{"compound": "orthorhombic Re-Rh compound ReRh2", "space_group": "Cmcm", "system": "biaxially strained by +1% in the (010) plane", "method": "GGA-PBEsol", "mean density of states in a window of roughly ±0.2 eV centred on EF [states/eV per atom]": 0.647, "E_strain [meV/atom]": 5.785, "average in-plane normal stress (+ tensile, − compressive) [GPa]": 6.567}
{"compound": "tetragonal barium ruthenium rhodium phosphide BaRuRhP2", "space_group": "I-4m2", "method": "AM05", "calculated bandgap energy [eV]": 0.00}
{"compound": "tetragonal Co-Ni compound CoNi2", "space_group": "I4/mmm", "system": "biaxially strained by -1% in the (001) plane", "method": "EAM (force field)", "lowest optical phonon frequency at Γ (imaginary shown as negative) [1/cm]": 136.4}
{"compound": "La2Ge2Te", "space_group": "R-3m", "method": "r²SCAN", "cell volume per atom [Å3/atom]": 28.3}
{"compound": "monoclinic PbGe2Te3", "space_group": "Cm", "system": "biaxially strained by -2% in the (001) plane", "method": "GGA-PBEsol", "remark": "doubtful", "⟨ε∞⟩": 42.19, "long-wavelength index of refraction (isotropic average)": 6.495}
{"compound": "hexagonal cesium potassium palladium germanide CsKPdGe2", "space_group": "P-6m2", "system": "biaxially strained by +1% in the (10-10) plane", "method": "r²SCAN", "E_strain [meV/atom]": 2.066, "average in-plane normal stress (+ tensile, − compressive) [GPa]": 0.762}
{"compound": "tetragonal K-Na-Sn-Bi compound KNaSn2Bi2", "space_group": "P4mm", "method": "r²SCAN", "lowest optical phonon frequency at Γ (imaginary shown as negative) [1/cm]": 38.87}
{"compound": "scheelite-type LuVO4", "system": "biaxially strained by -1.2% in the (110) plane", "observed": "unstrained LuVO4 (I41/amd): volume 12.80 Å³/atom (298 K, diffraction)", "method": "GGA-PBEsol", "cell volume per atom [Å3/atom]": 11.1}